DFT results

Within HSE06+D3(BJ), rock-salt sodium chloride (No. 225) is found to have a computed direct band gap of 6.384 eV. When it is measured, the band gap is 8.75 eV.

Within HSE06 hybrid DFT, NaNbO3 (sodium niobate) (No. 38) is found to have a computed direct band gap of 4.483 eV. As measured, NaNbO3 (Pbcm) has a smallest direct gap of 4.45 eV (295 K, spectroscopic ellipsometry).

Sn3S2Se4 (No. 146) (pressurized to 2 GPa) was studied in GW (G0W0@PBE), where its computed direct band gap equals 1.213 eV.

Si5Ge3 (P-43m) was studied in GW (G0W0@PBE), where its computed direct band gap equals 0.908 eV.

InGa3AlP5 (No. 8) (lattice fixed to that of InGa3AlAs5) was studied in DFT (PBE), where its computed direct band gap equals 0.441 eV.

Within HSE06@PBE, PbMg3Se2Te2 (No. 8) is found to have a computed direct band gap of 2.720 eV.

Within HSE06@PBE, MgSn3Cd2O6 (No. 99) (pressurized to 1.5 GPa) is found to have a computed direct band gap of 1.508 eV.

Within revTPSS, InGa3As4 (No. 215) is found to have a computed direct band gap of 0.248 eV. In experiments on In0.25Ga0.75As (alloy, F-43m), the band gap is 1.18 eV (film, strained on GaAs, optical measurement).

Within PBE0, wurtzite indium antimonide (remark: doubtful: differences from other cells or methods may come from unequal k-meshes, smearings or other settings) is found to have a computed direct band gap of 1.356 eV. Measurements on InSb (zincblende, F-43m) find a band gap of 0.17 eV (300 K).

Sr3SiSe (No. 156) (pressurized to 4 GPa) was studied in GW (G0W0@LDA), where its computed direct band gap equals 1.080 eV.

Within PW91, Zn2SnGeO6 (No. 146) (pressurized to 12 GPa) is found to have a computed direct band gap of 2.160 eV.

ZnV2O6 (zinc metavanadate) (No. 5) (pressurized to 20 GPa) was studied in HSE06+D3(BJ), where its computed direct band gap equals 3.521 eV. Experiment gives ZnV2O6 (C2/m) at ambient pressure a smallest direct gap of 2.6 eV (powder, diffuse reflectance).